First-principles data

According to DFT-HSE06, Ag2HgSnSTe3 (space group Cm) has a calculated bandgap of 0.48 eV.
At the HSEsol level, Mg2Sc6O (space group Fm-3m) shows a calculated bandgap of 0.00 eV.
At the HSEsol level, intermetallic Pt2CuAl (space group P4/mmm) shows a calculated bandgap of 0.00 eV.
At the AM05 level, lanthanum gold zinc phosphide (LaAuZnP2) (space group P3m1) (keeping the LaAuZnAs2 lattice) shows a calculated bandgap of 0.00 eV.
At the r2SCAN+rVV10 level, vanadium hafnium sulfide (VHfS4) (space group P-6m2) (keeping the WHfS4 lattice) shows a calculated bandgap of 0.00 eV.
At the sX-LDA level, SrVNO2 (space group Ima2) (on the lattice of SrTaNO2) shows a calculated bandgap of 0.00 eV.
According to LDA (VWN), MgSi2 (space group R-3m) (on the lattice of MgGe2) has a calculated bandgap of 0.00 eV.
At the mBEEF level, magnesium cadmium zinc sulfide (MgCdZnS3) (space group R3m) (+2% uniaxial strain parallel to [11-20]) shows a calculated bandgap of 2.54 eV.
At the DFT-HSE06 level, SbAsN6 (space group R3) shows a calculated bandgap of 1.66 eV.
According to DSH, scandium gallium nitride (Sc7GaN8) (space group Cmmm) has a calculated bandgap of 1.54 eV.
Experimentally, In0.8Ga0.2As (alloy, zinc blende, F-43m) has a band gap of 0.51 eV (film, 300 K, photoluminescence). At the HSEsol level, indium gallium arsenide (In4GaAs5) (space group I-4) shows a calculated bandgap of 0.40 eV.
According to DFT-HSE06, intermetallic MnNiAl (space group P4/nmm) has a calculated bandgap of 0.00 eV.
At the DFT-HSE06 level, beryllium zinc selenide (BeZnSe2) (space group Pmn21) shows a calculated bandgap of 3.40 eV.
According to r2SCAN+rVV10, intermetallic AuPt3 (space group Pmmm) has a calculated bandgap of 0.00 eV.
According to DFT-HSE06, rubidium magnesium silver telluride (RbMgAgTe2) (space group I-4m2) (uniaxial strain ∥ [001]: +1%, transverse dimensions constant) has a calculated bandgap of 2.30 eV.
At the BEEF-vdW level, Ti2PdNiZn2In2 (space group P-4m2) shows a calculated bandgap of 0.00 eV.
According to DD-r2SCANH, thallium indium chloride (TlInCl3) (space group R3) (under biaxial strain of -0.75% in the (0001) plane) has a calculated bandgap of 3.55 eV.
According to SCAN0, barium strontium oxide (Ba3Sr4O7) (space group Immm) has a calculated bandgap of 4.84 eV.
According to DFT-HSE06, NaBiOTe (space group P4/nmm) has a calculated bandgap of 0.75 eV.
According to DFT-HSE06, AuGaS2 (space group I-42d) has a calculated bandgap of 1.00 eV.
At the r2SCAN+SOC level, copper nickel tin antimonide (Cu4Ni2Sn3Sb3) (space group R32) (under biaxial strain of +1% in the (11-20) plane) shows a calculated bandgap of 0.00 eV.
At the PBE0+SOC level, Cd3Zn2S4Se (space group R3m) (-1% uniaxial strain parallel to [11-20]) shows a calculated bandgap of 2.24 eV.
According to DFT-HSE06, L12 ZrRh3 (space group Pm-3m) (+3.6% biaxial strain in the (111) plane, other dimensions held) has a calculated bandgap of 0.00 eV.
According to HSE12s, magnesium aluminium oxide spinel (space group Fd-3m) (-0.8% uniaxial strain parallel to [110]) has a calculated bandgap of 7.60 eV.
According to DD-r2SCANH, KHClI (space group Pm) (at 8 GPa) has a calculated bandgap of 5.50 eV.
According to GW (G0W0 from PBE), scandium carbide (ScC2) (space group P6/mmm) has a calculated bandgap of 0.00 eV.
According to DFT-HSE06, spinel zinc gallium oxide (-1.5% uniaxial strain parallel to [110]) has a calculated bandgap of 4.38 eV.
According to GW (G0W0 from r2SCAN), HfZr2TiO8 (space group I-42m) (+1% biaxial strain in the (001) plane) has a calculated bandgap of 5.50 eV.
At the DFT (LDA) level, calcium cadmium copper arsenide (Ca3Cd2Cu2As4) (space group P-3m1) ((11-20) biaxial strain, ε∥ = -2.25%, ε⊥ = 0) (remark: doubtful: the gap is so narrow that the bands may be crossed or inverted) shows a calculated bandgap of 0.09 eV.
At the DFT-r2SCAN level, BaNiSn2 (space group R-3m) shows a calculated bandgap of 0.00 eV.
According to WC, TaNb2TiC4 (space group P3m1) has a calculated bandgap of 0.00 eV.
According to LDA (VWN), CsRbPbBrI3 (space group Imm2) has a calculated bandgap of 1.84 eV.